First-principles data

PBE predicts that InGa2AlO6 in R3 (+1% biaxial strain parallel to (0001)) has a lattice constant a of 5.184 angstrom, a lattice parameter c of 13.72 angstrom, a ρ of 5.884 g/cm3, a mean NN distance of 1.967 angstrom, a minimum first-shell coordination distance d_min of Al of 1.946 angstrom and a longest Al bond length in the first coordination shell of 1.970 angstrom. PBEsol predicts that AlCu in P-6m2 (remark: without LO-TO splitting) has a top zone-centre optical mode of 335 cm^-1. WC predicts that CoCu3 in Pmm2 has a total magnetic moment per atom of 0.36 μ_B/atom. PBEsol gives K4CuAgP2 in C2/m (+1.5% biaxial strain in the (100) plane) a CBM effective mass of 0.40 m₀. Measurements on NaMgBO3 (C2/c) find a = 5.013, b = 8.801, c = 5.528 Å (295 K, powder X-ray diffraction, on the paper's own axes). PBE predicts that NaMgBO3 in C2/c (under uniaxial strain of -1% in the [100] direction) has a lattice constant a of 5.007 angstrom, a unit-cell parameter b of 8.903 angstrom, a lattice parameter c of 5.586 angstrom, a ρ of 2.871 g/cm3, a mean NN distance of 1.689 angstrom and a minimum first-shell coordination distance d_min of Mg of 2.081 angstrom. PBEsol gives Cs2Pb2Cl3IBr2 in Pmm2 (+1% biaxial strain parallel to (001)) a CBM effective mass of 0.24 m₀. rigid-ion Morse (force field) gives BaSrZr2O6 in Pmm2 (remark: doubtful) a lowest optical phonon frequency at Γ (imaginary shown as negative) of 75.84 cm^-1. As measured, As2O3 (phase not stated) has a band gap of 4.0 eV. PBE0 predicts that As2O3 in P-3m1 has a calculated electronic band gap of 2.28 eV. r2SCAN predicts that TiMoS3 in P2_1/m (-1.5% biaxial strain parallel to (001)) has a longest Mo bond length in the first coordination shell of 2.783 angstrom and an out-of-plane strain normal to (001) of 0.907 %. PBEsol predicts that MoReS2Te2 in Imm2 (+1% biaxial strain in the (001) plane) (remark: doubtful) has a density of electronic states g(E) within roughly 0.4 eV on either side of the Fermi level of 0.399 states/eV per atom. In the lab, ScS (Fm-3m) shows a density of 3.66 g/cm³ (NaCl type, 298 K) and a = 5.19 Å (NaCl type, 298 K). PBE predicts that rock-salt ScS in Fm-3m has a ρ of 3.603 g/cm3, a mean NN distance of 2.608 angstrom, a lattice constant a of 5.217 angstrom and a Sc-site bond length averaged over the 6 nearest neighbours of 2.608 angstrom. Stillinger-Weber (force field) gives Hg2ZnTe3 in P3m1 a cell volume per atom of 31.8 Å^3/atom. r²SCAN+D3(BJ) predicts that TaMo3S8 in Imm2 (-0.75% biaxial strain parallel to (010)) has a longest Ta bond length in the first coordination shell of 2.438 angstrom and an out-of-plane strain normal to (010) of 0.240 %. As measured, HfTiO4 (Pbcn) has a density of 7.21 g/cm³. PBE gives HfTiO4 in I-4m2 a lattice constant a of 3.911 angstrom, a lattice parameter c of 10.15 angstrom, a ρ of 6.213 g/cm3, a mean NN distance of 1.997 angstrom, a minimum first-shell coordination distance d_min of O of 1.989 angstrom and a longest O bond length in the first coordination shell of 2.152 angstrom. LDA predicts that PbCdO2 in P4mm has a cell volume per atom of 16.8 Å^3/atom. PBEsol predicts that AgCrSeTe in R3m (+3% biaxial strain parallel to (0001)) has a cell volume per atom of 23.2 Å^3/atom. PBE+D3 predicts that zinc-blende CdS (shear strain of +3% between the [001] and [110] directions) has a ΔE vs. the undeformed cell of 1.789 meV atom⁻¹ and a stress in shear of 0.746 GPa. PBEsol predicts that AsAlNSb in P3m1 (at the lattice parameters of InAlNSb) (remark: doubtful) has a Fermi velocity averaged over the Fermi surface of 7.265 10⁵ m/s. PBE predicts that BaPbTi2O6 in Pmm2 (at the lattice parameters of BaPbZr2O6) (remark: doubtful) has a CBM effective mass of 0.89 m₀. PBEsol gives ScCu2InO4 in P2/m (under uniaxial strain of -4.5% in the [100] direction, other dimensions fixed) a ΔE vs. the undeformed cell of 16.73 meV atom⁻¹ and a uniaxial normal stress (compression negative) of -8.834 GPa. EAM (force field) predicts that FeCo3PtNi3 in P4mm has a lowest optical phonon frequency at Γ (imaginary shown as negative) of 115.6 cm^-1. PBEsol predicts that Ba3HfSn2O9 in Cmmm has a cell volume per atom of 14.2 Å^3/atom. HSEsol gives Sc3AlN4 in P4/mmm a calculated electronic band gap of 1.08 eV. CHGNet 0.3.0 (machine-learned potential) predicts that HfWTi2O8 in P-4m2 has a cell volume per atom of 12.9 Å^3/atom.